DFT results

r2SCANh predicts that In2GaAlN4 (space group I-4) has a calculated bandgap of 2.02 eV.
HSE gives δ-aluminum oxyhydroxide (space group Pmn21) a calculated bandgap of 7.86 eV.
DD-r2SCANH gives calcium magnesium silicide (CaMgSi) (space group Pnma) a calculated bandgap of 0.35 eV. As measured, it has a band gap of 0.26 eV (photoemission).
HSE gives PbPtBr6 (space group R-3) a calculated bandgap of 2.06 eV.
GGA-PBE gives CuWO4 (space group P-1) a calculated bandgap of 0.76 eV. When it is measured, the band gap is 2.3 eV.
HSE gives Li3TbBi2 (space group P-3m1) (remark: 4f levels left out) a calculated bandgap of 0.09 eV.
HSE predicts that CuLuOSe (space group P4/nmm) has a calculated bandgap of 2.15 eV.
r²SCAN gives rhombohedral Ir3Te8 a calculated bandgap of 0.00 eV.